ordered Sc0.75In0.25N in C2/c, No. 15, biaxially strained by +3% in the (001) plane by MACE-MPA-0 (machine-learned potential) -> atomic volume 12.3 Å^3/atom
Sc3CrHf3N8 in R-3m by MACE-MPA-0 (machine-learned potential) -> atomic volume 11.7 Å^3/atom
Zr2NiGa in P4/mmm, No. 123 by DFT-r2SCAN -> atomic volume 17.4 Å^3/atom
Nb3P2 in P4/mbm, No. 127 by r2SCAN+SOC -> atomic volume 15.5 Å^3/atom
K7In5Sb4O16 in P2, No. 3 by DFT-r2SCAN -> atomic volume 17.6 Å^3/atom
C4Cl6Ge2O4Ru in P2_1/c, No. 14 by HSE06+D3 -> atomic volume 23.0 Å^3/atom; vs observed: volume = 22.58 Å³/atom (diffraction)
C4Cl3CoO4Ge in R3, No. 146, at 1.5 gigapascals by HSE06+D3(BJ) -> atomic volume 17.4 Å^3/atom
inverse perovskite Sr3GeO in Pnma, No. 62 by PET-OMat-S+D3(BJ) (machine-learned potential) -> atomic volume 25.5 Å^3/atom; vs observed: volume = 25.73 Å³/atom (diffraction)
SrAg6Sn2 in P4/mmm, No. 123 by SCAN+rVV10 -> atomic volume 21.5 Å^3/atom
Y5CoHg4 in P4/mmm, No. 123, at 0.5 gigapascals by DFT-HSE06 -> atomic volume 24.5 Å^3/atom
SrCu2O2 in I4_1/amd, No. 141 by DFT-r2SCAN -> atomic volume 14.7 Å^3/atom
BaSr5Au4Zn4As8 in C2/m, No. 12, at 1.5 gigapascals by SevenNet-0 (machine-learned potential) -> atomic volume 24.4 Å^3/atom